Sr3CoNbN4 (C2/c) by r2SCAN => atomic volume 17.9 Å^3/atom
MgAuScSiS₄ (P2₁/c) by r²SCAN+rVV10 => atomic volume 20.1 Å^3/atom
BaCaPtAs₂ (C2/m) by r2SCAN => atomic volume 27.2 Å^3/atom
Ti₃Te₇ (C2/m) by r²SCAN+rVV10 => atomic volume 28.6 Å^3/atom
Sc2RuCd (Pm-3m) by r²SCAN+rVV10 => atomic volume 18.6 Å^3/atom
Sc₂RhO₅ (Cc) by r2SCAN => atomic volume 11.4 Å^3/atom
LiMg₅Ni₂O₈ (Immm) by r²SCAN+U => atomic volume 9.1 Å^3/atom
gallium (Ga) (P6/mmm) by r2SCAN => atomic volume 21.4 Å^3/atom; vs measured: Ga (Cmcm): volume = 18.63 Å³/atom (220 K, diffraction)